## CaMnSe2 (space group I41/amd)
DFT-LDA results
calculated E$_g$^dir: 1.058 eV

## LiNa$_2$CuSe$_2$ (lithium sodium copper selenide) (space group P$\bar{6}$m2)
HSEsol results
calculated E$_g$^dir: 1.466 eV

## CaCdZnS$_3$ (calcium cadmium zinc sulfide) (space group P3m1)
GGA-PBE results
calculated E$_g$^dir: 1.535 eV

## Sc$_5$InN$_6$ (scandium indium nitride) (space group C2/m), +0.5% biaxial strain in the (001) plane
GGA-PBE results
calculated E$_g$^dir: 0.952 eV

## Pb2ZrTiO6 (space group P4/mmm)
PBE0 results
calculated E$_g$^dir: 4.079 eV

## RbNaLi2O2 (space group Pmn21)
PBE+D3(BJ) results
calculated E$_g$^dir: 1.701 eV

## Pb$_2$HfZrO$_6$ (lead hafnium zirconium oxide) (space group R3m), +1% uniaxial strain along [11-20]
r2SCAN meta-GGA results
calculated E$_g$^dir: 3.447 eV

## K4SnS4 (space group P-43m)
DFT-LDA results
calculated E$_g$^dir: 1.770 eV

## gamma-Ca2SiO4 (space group Pnma), -2% biaxial strain in the (100) plane
GGA-PBEsol results
calculated E$_g$^dir: 4.401 eV

## MgYGaSnN$_4$ (space group Pm)
PBE0 results
calculated E$_g$^dir: 2.757 eV

## Ge$_2$SiN$_4$ (space group Cc), +3.38% shear strain between [010] and [001]
HSE06@PBE results
calculated E$_g$^dir: 4.212 eV

## LuCuO$_2$ (lutetium copper oxide) (space group R$\bar{3}$m), at 1.5 GPa
HSEsol results
calculated E$_g$^dir: 4.066 eV

## HgZn$_3$S$_2$Se$_2$ (space group Cm), +1.5% uniaxial strain along [100], other dimensions held
HSE06@PBE results
calculated E$_g$^dir: 1.312 eV

## Al2AsSb (space group R3m)
GGA-PBEsol results
calculated E$_g$^dir: 0.492 eV

## Mg$_2$CdZn$_2$Te$_5$ (magnesium cadmium zinc telluride) (space group Imm2), -0.75% biaxial strain in the (010) plane
GGA-PBEsol results
calculated E$_g$^dir: 1.420 eV

## TlGaSSe, 2D sheet
HSE06 hybrid DFT results
calculated E$_g$^dir: 1.091 eV

## Ca$_2$ScNbO$_6$ (calcium scandium niobium oxide) (space group P4/mmm), on the lattice of Pb2ScNbO6
r2SCAN meta-GGA results
calculated E$_g$^dir: 1.865 eV

## NaLaPb$_2$O$_6$ (sodium lanthanum lead oxide) (space group I$\bar{4}$2m)
HSE06@PBE results
calculated E$_g$^dir: 0.812 eV

## PbMg3S4 (space group R3m), at 4 GPa
BLYP results
calculated E$_g$^dir: 1.710 eV

## cuprite Cu$_2$O, -3% uniaxial strain along [111]
r2SCAN meta-GGA results
calculated E$_g$^dir: 0.799 eV
experimental value: unstrained Cu2O (Pn-3m): band gap = 2.17 eV

## BPS$_4$ (space group I222), +1.2% biaxial strain in the (001) plane
rev-vdW-DF2 results
calculated E$_g$^dir: 1.933 eV
experimental value: unstrained BPS4 (alloy, Ibam): band gap = 3.3 eV (UV-vis-NIR spectroscopy)

## SiGe (space group Cm)
GFN1-xTB (tight binding) results
calculated E$_g$^dir: 0.511 eV

## KNaLi$_2$Se$_2$ (potassium sodium lithium selenide) (space group P4mm), -2% biaxial strain in the (001) plane
SCAN results
calculated E$_g$^dir: 2.719 eV

## ZnCdTe$_2$ (zinc cadmium telluride) (space group R3m)
GGA-PBE results
calculated E$_g$^dir: 0.788 eV